Calculated properties

Formula	Symmetry	System	Method	Remark	Result	observed
CdZnGeO4	I212121	Sn substituting for Ge, 1 in 4	PET-MAD-S 1.6 (machine-learned potential)	-	ΔE_sub 1.14 eV	-
Zn2Cd2Se3Te	R3m	copper substitutional on cadmium (site 1 of 2), 1 out of 8	BEEF-vdW	doubtful	net μ_spin per cell 0.259 Bohr magnetons; maximum local spin moment 0.070 Bohr magnetons	-
Rh5Nb	-	(100)-oriented slab, ca. 8 Å thick	HSE	-	electron work function 4.78 eV	-
BiAuPtBaSb	P2_1/m	-	v2-sregTM	-	DOS within ~0.2 eV of EF 0.357 states/eV per atom	-
CaRhBi	Pnma	(100) surface, 7.3 Å film	r²SCAN	-	γ_surf 0.79 J/m^2	-
In2NAs (110) surface	Pmc2_1	10.1 Å thin film	r²SCAN+SOC	-	EA 4.50 eV	-
Nb2VCN2	P3m1	neutral V vacancy (next to 3 C and 3 N), 48-atom cell, from the pure elements	r²SCAN	-	formation energy E_f 3.95 eV	-
CrS2	R3m	-	r²SCAN+D3(BJ)	-	volume per atom 16.0 Å³/atom	-
TaLi3O4	P2/c	platinum substitutional on lithium (site 3 of 3), 1 out of 12	GGA-PBEsol	-	cell length a 5.197 Å; unit cell dimension b 6.172 Å; c 5.109 Å; ⟨dNN⟩ (dopant site, 6-fold coordination) 2.352 Å; change in average atomic volume 5.153 %	-
MgHfZn	-	(100) film, about 8 Å thick, with Cd for the outermost Mg	r²SCAN	-	electron work function 3.67 eV	-
Ga3Fe7 (100) surface	C2/m	12.7 Å thin film	PBEsol+DMFT	-	computed E_gap 0.00 eV	-
BiLa2Te (001) surface	I4_1/amd	9.7 Å thin film	r²SCAN	-	γ_surf 0.47 J/m^2	-
ZnO	P3m1	neutral hydrogen interstitial, 30-atom host supercell, O-rich regime	WC	doubtful: it includes the strain energy of another functional's geometry	formation energy E_f 1.30 eV	-
AlPtTi	P6_3/mmc	neutral platinum vacancy defect, 36 atoms/cell	GGA-PBEsol	-	DOS within ~0.4 eV of EF 0.743 states/eV per atom	-
SnY4Te4	C2/m	cadmium substitutional on yttrium (next to 1 Sn and 5 Te), dopant: Cd, 4.17%	r²SCAN	-	DOS within ~0.4 eV of EF 0.150 states/eV per atom	-
Zn3Cd4Te7	Imm2	neutral zinc vacancy defect (site 3 of 3), 28 atoms/cell	r²SCAN+D4	doubtful	net μ_spin per cell 0.292 Bohr magnetons; maximum local spin moment 0.064 Bohr magnetons	-
Bi2Sr2O5	Pnma	titanium substitutional on bismuth (site 2 of 2), 1 out of 8	SevenNet-l3i5 (machine-learned potential)	-	ΔE_sub -4.22 eV	-
SnRuLa3 (010) surface	P2_1/m	10.9 Å thin film	HISS	-	computed E_gap 0.00 eV	-
Zn3Au2Nb (101) surface	P4/mmm	11.1 Å thin film	GGA-PBEsol	-	electron work function 4.77 eV	-
Sn2Si4C3Ge3	P1	neutral carbon vacancy defect (next to 3 Si), 24-atom supercell, referenced to the pure elements	PET-OMat-S (machine-learned potential)	-	formation energy E_f -1.12 eV	-
PtSrBaSi	-	(11-20)-oriented slab, roughly 11 angstroms thick, using the ordered phase's crystallographic axes, outermost barium atoms replaced by lanthanum	GGA-PBEsol	-	DOS within ~0.2 eV of EF 0.812 states/eV per atom	-
RuYSi (010) surface	Pnma	4.3 Å thin film	BEEF-vdW	-	electron work function 3.36 eV	-
Al2Y4O9	P2_1/c	neutral aluminum vacancy defect (site 2 of 2), 60 atoms/cell	r²SCAN	-	net μ_spin per cell 3 Bohr magnetons; maximum local spin moment 0.791 Bohr magnetons	-
Al6Sc2Y (10-10) surface	P6/mmm	6.7 Å thin film	LDA	doubtful	DOS within ~0.2 eV of EF 0.705 states/eV per atom	-
Ti2SnN	R3m	(11-20) surface, 9.2 Å film	HSE12s	-	electron work function 3.61 eV	-
PdPtRhTi	P-1	-	PET-OMat-S (machine-learned potential)	-	modulus of rigidity (Hill average) 107.0 GPa; Hill-averaged Young's modulus 275.2 GPa; νH 0.285; isotropic aggregate VP 5.310 km s⁻¹; polycrystalline transverse sound velocity 2.909 km s⁻¹; Debye temperature derived from elastic moduli 392.9 K	-
K2SiAs2	Ibam	selenium substitutional on arsenic, 1 out of 12	optB86b-vdW	-	net μ_spin per cell 1.001 Bohr magnetons; maximum local spin moment 0.162 Bohr magnetons	-
PtCo2Mo (100) surface	I-4m2	5.5 Å thin film	HSE	-	electron work function 4.50 eV	-
Ni8Ir2Fe	C2/m	-	MACE-MPA-0 (machine-learned potential)	-	lowest ω_opt(Γ) (< 0 if imaginary) 110.4 cm^-1	-
WMoNb2Se8	Pmm2	-	r²SCAN+D3(BJ)	-	average distance from W to its 6 nearest neighbors 2.544 Å	-
orthorhombic ScLaO3	-	cadmium substitutional on scandium, 1 out of 8	r²SCAN50	-	computed largest gap near EF 5.179 eV; computed energy gap between occupied and unoccupied states 3.140 eV; net μ_spin per cell 1 Bohr magnetons; maximum local spin moment 0.266 Bohr magnetons	undoped ScLaO3 (Pnma): band gap 6.0 eV (onset of optical conductivity)
AlIn3P2As2	P3m1	neutral phosphorus antisite on the aluminum site, 32 atoms/cell	HSE	-	computed largest gap near EF 0.252 eV; computed energy gap between occupied and unoccupied states 0.252 eV	-